Y3Fe5O12 (Ia-3d): theory against experiment

### C12
| source | value | notes |
|---|---|---|
| expt. | 107.7 GPa | garnet, single crystal, 298 K |
| expt. | 110.6 GPa | garnet, 298 K |
| expt. | 114.8 GPa | single crystal, 293 K, resonance of rods |
| r²SCAN0 | 119 GPa | calculated |
| PBE+D3 | 107 GPa | calculated |
| PBE0 | 112 GPa | calculated |
| DFT-PBEsol | 114 GPa | calculated |
| DFT (LDA) | 123 GPa | calculated |
| PBE+U | 101 GPa | calculated |
| revPBE+D3 | 104 GPa | calculated |
| DFT-PBE | 103 GPa | calculated |
| r²SCAN+rVV10 | 118 GPa | calculated |
| revPBE | 95.5 GPa | calculated |
| DFT-r2SCAN | 114 GPa | calculated |
| HSE06+D3 | 118 GPa | calculated |
| BLYP | 95.7 GPa | calculated |
| DFT-HSE06 | 112 GPa | calculated |

### Formation energy
| source | value | notes |
|---|---|---|
| expt. | -4980 kJ/mol, or -2.58 eV/atom | formation enthalpy, cubic garnet, powder, 298 K, oxide melt drop solution calorimetry |
| DFT-PBE | -2.172 eV/atom | calculated |
| DFT (LDA) | -2.392 eV/atom | calculated |
| PBE0 | -2.547 eV/atom | calculated |
| DFT-HSE06 | -2.534 eV/atom | calculated |
| rVV10 | -2.362 eV/atom | calculated |
| r²SCAN+D3 | -2.572 eV/atom | calculated |
| DFT-PBEsol | -2.217 eV/atom | calculated |
| rev-vdW-DF2 | -2.339 eV/atom | calculated |
| revPBE | -2.046 eV/atom | calculated |
| HSEsol | -2.594 eV/atom | calculated |
| PBE+U | -2.528 eV/atom | calculated |
| revPBE+D3 | -2.135 eV/atom | calculated |
| HSE06+D3 | -2.577 eV/atom | calculated |
| DFT-r2SCAN | -2.546 eV/atom | calculated |

### C11
| source | value | notes |
|---|---|---|
| expt. | 268 GPa | 298 K, ultrasonic velocities |
| expt. | 269 GPa | single crystal |
| expt. | 269.4 GPa | single crystal, 293 K, resonance of rods |
| expt. | 268.5 GPa | garnet |
| DFT-r2SCAN | 267 GPa | calculated |
| DFT-HSE06 | 270 GPa | calculated |
| PBE+U | 237 GPa | calculated |
| r²SCAN+rVV10 | 273 GPa | calculated |
| RPBE | 213 GPa | calculated |
| DFT (LDA) | 270 GPa | calculated |
| B3LYP | 256 GPa | calculated |
| r²SCAN0 | 290 GPa | calculated |
| revPBE+D3 | 237 GPa | calculated |
| BLYP | 220 GPa | calculated |
| DFT-PBE | 232 GPa | calculated |
| r²SCAN+D3 | 272 GPa | calculated |
| PBE0 | 271 GPa | calculated |
| DFT-PBEsol | 252 GPa | calculated |

### Volume
| source | value | notes |
|---|---|---|
| expt. | 11.79 Å³/atom | diffraction |
| expt. | 11.85 Å³/atom | diffraction |
| expt. | 11.84 Å³/atom | diffraction |
| DFT-HSE06 | 11.82 Å³/atom | calculated |
| RPBE | 12.34 Å³/atom | calculated |
| vdW-DF2 | 12.56 Å³/atom | calculated |
| PBE+D3 | 11.75 Å³/atom | calculated |
| r²SCAN0 | 11.71 Å³/atom | calculated |
| revPBE | 12.24 Å³/atom | calculated |
| PBE0 | 11.82 Å³/atom | calculated |
| revPBE+D3 | 11.82 Å³/atom | calculated |
| rev-vdW-DF2 | 11.72 Å³/atom | calculated |
| DFT-r2SCAN | 11.78 Å³/atom | calculated |
| r²SCAN+U | 11.9 Å³/atom | calculated |
| DFT (LDA) | 11.04 Å³/atom | calculated |
| DFT-PBE | 11.96 Å³/atom | calculated |
| DFT-PBEsol | 11.47 Å³/atom | calculated |

### Shear modulus
| source | value | notes |
|---|---|---|
| expt. | 78.33 GPa | garnet, cubic, 293 K, Hill average of single-crystal constants, ultrasonic pulse |
| expt. | 78 GPa | - |
| DFT (LDA) | 71.9 GPa | calculated |
| DFT-PBE | 65.5 GPa | calculated |
| PBE+U | 68.2 GPa | calculated |
| DFT-PBEsol | 68.6 GPa | calculated |
| r²SCAN+D4 | 76 GPa | calculated |
| revPBE | 63.1 GPa | calculated |
| r²SCAN+D3 | 75.9 GPa | calculated |
| revPBE+D3 | 66 GPa | calculated |
| DFT-r2SCAN | 75.3 GPa | calculated |
| r²SCANh | 79.2 GPa | calculated |
| BLYP | 64.3 GPa | calculated |
| DFT-HSE06 | 78.8 GPa | calculated |
| PBE0 | 79 GPa | calculated |
| HSE06+D3 | 80.6 GPa | calculated |

### Young's modulus
| source | value | notes |
|---|---|---|
| expt. | 201.7 GPa | garnet, 296 K, Hill average of single-crystal stiffnesses |
| expt. | 200.6 GPa | garnet, 298 K, Hill average of single-crystal stiffnesses |
| expt. | 200.5 GPa | polycrystal, 295 K |
| expt. | 206 GPa | - |
| DFT (LDA) | 189 GPa | calculated |
| DFT-PBEsol | 180 GPa | calculated |
| DFT-HSE06 | 204 GPa | calculated |
| PBE0 | 204 GPa | calculated |
| HSE06+D3 | 209 GPa | calculated |
| DFT-r2SCAN | 196 GPa | calculated |
| DFT-PBE | 171 GPa | calculated |
| r²SCAN+D4 | 198 GPa | calculated |
| r²SCAN+D3 | 198 GPa | calculated |
| PBE+U | 177 GPa | calculated |
| revPBE+D3 | 172 GPa | calculated |
| r²SCAN+rVV10 | 198 GPa | calculated |
| BLYP | 167 GPa | calculated |
| r²SCANh | 206 GPa | calculated |